Calculated properties

Ni6Zn2N (P4/mmm) | HSE06 | volume: 10.7 Å³ per atom
NiAuSn2 (P-3m1) | PET-OMat-S (machine-learned potential) | volume: 20.2 Å³ per atom
Mg2GeSe4 (Fd-3m), at 1.5 GPa | r²SCAN+D3(BJ) | volume: 22.2 Å³ per atom
Hf2Ti2C (P-3m1) | PBEsol | volume: 16.6 Å³ per atom
Ta-Ag-Au compound Ta3AgAu (I4mm) | PBEsol | volume: 17.2 Å³ per atom
rock-salt InN, -0.5% uniaxial strain along [111] | GFN1-xTB (tight binding) | volume: 14.3 Å³ per atom; vs measured: unstrained InN (P63mc): volume 15.39 Å³/atom (diffraction)
AgAuN4Te2 (P-1), -0.75% uniaxial strain along [010] | rVV10 | volume: 26.3 Å³ per atom
Ca-Pd-Sn compound Ca2Pd2Sn (Immm) | HSE06 | volume: 23.2 Å³ per atom
Tl2HSI (P4mm) | r²SCAN+SOC | volume: 29.8 Å³ per atom
wurtz-stannite MgCu2SiS4, -2.4% biaxial strain in the (010) plane | r²SCAN | volume: 18.2 Å³ per atom; vs measured: unstrained MgCu2SiS4 (Pmn21): volume 18.83 Å³/atom (293 K, diffraction)
Ti-Pt-Pd compound TiPtPd2 (P4/mmm) | r²SCAN | volume: 14.8 Å³ per atom
vanadium iron antimonide (VFeSb) (P63/mmc), +3% uniaxial strain along [1-100] | SevenNet-0 (machine-learned potential) (remark: doubtful: the cells may differ in a second way, such as a distortion that only some of them made, so their differences needn't come from the stated change) | volume: 14.6 Å³ per atom
RbH2I (Pmmn) | r²SCAN+D3(BJ) | volume: 27.2 Å³ per atom
NaAgGa2Te4 (I-4) | HSE06 | volume: 32.6 Å³ per atom
lutetium gold oxide (LuAuO2) (P63/mmc) | HSE06 | volume: 15.8 Å³ per atom
NaF (P63/mmc) | WC | volume: 15.2 Å³ per atom; vs measured: NaF (Fm-3m): volume 12.44 Å³/atom (303 K, diffraction)